Simulation summary

r2SCAN predicts that TiTa<sub>3</sub>Nb<sub>2</sub>C<sub>3</sub> in Cm (biaxial ε<sub>∥</sub> = +2%, (001) plane) has a theoretical bandgap of 0.00 eV. PBEsol gives 3R-CuRhO<sub>2</sub> (applied [0001]–[1-100] shear of +0.75%) (remark: without LO-TO splitting) a maximum zone-center phonon frequency (no LO-TO splitting) of 688 cm^-1. PBEsol gives hcp Cu in P63/mmc (+2% biaxial strain in the (11-20) plane) a volume per atom of 11.5 Å3/atom. In the lab, unstrained Cu (Fm-3m) shows a volume of 11.50 Å³/atom (diffraction). PBEsol predicts that L10 AuCu (biaxial ε<sub>∥</sub> = +1%, (001) plane) (remark: doubtful) has an average v<sub>F</sub> of 9.401 10⁵ m/s, a strain energy E<sub>s</sub> of 1.769 meV/atom and an avg. in-plane stress (+ = tension) of 0.807 GPa. PET-OMat-S (machine-learned potential) predicts that HgPbSTe in R3m (external pressure of 2 GPa) has a volume per atom of 33.5 Å3/atom. HSE06 gives zinc blende aluminium phosphide in F-43m a theoretical bandgap of 2.38 eV. As measured, AlP (F-43m) has a band gap of 2.45 eV (zincblende, 298 K, indirect). PBEsol gives W<sub>2</sub>MoN<sub>3</sub> in R3 (biaxial ε<sub>∥</sub> = +0.8%, (0001) plane) an average DOS within approximately ±0.4 eV of the Fermi level of 0.669 states/eV per atom, a strain energy E<sub>s</sub> of 1.405 meV/atom and an avg. in-plane stress (+ = tension) of 2.968 GPa. LDA predicts that SnSi2CGe2 in Imm2 (+1.6% uniaxial strain along [010]) has a longest C–X distance (X = first-shell neighbor) of 1.882 Å and a mean strain normal to the load axis of -0.371 %. LDA predicts that In<sub>5</sub>PAs<sub>4</sub> in I-4 (uniaxial strain ε = -1% along [100]) has a c-axis length of 6.012 Å, a density of 5.618 g/cm^3, an average nearest-neighbour interatomic distance of 2.566 Å, a smallest first-neighbour distance of phosphorus of 2.528 Å, a longest P–X distance (X = first-shell neighbor) of 2.530 Å and a mean strain normal to the load axis of 0.354 %. r2SCAN predicts that HfZrCN in Pmn2<sub>1</sub> (remark: doubtful: it includes the strain energy of another functional's geometry) has an E − E(Pmm2 ordering) of 10.55 meV/atom. r2SCAN gives Zn<sub>4</sub>SSe<sub>2</sub>Te in P3m1 (biaxial ε<sub>∥</sub> = +1.6%, (0001) plane) a volume per atom of 23.9 Å3/atom. LAK predicts that delafossite LaCuO<sub>2</sub> in R-3m (remark: doubtful: it includes the strain energy of another functional's geometry) has a formation energy per atom of -2.68 eV atom⁻¹.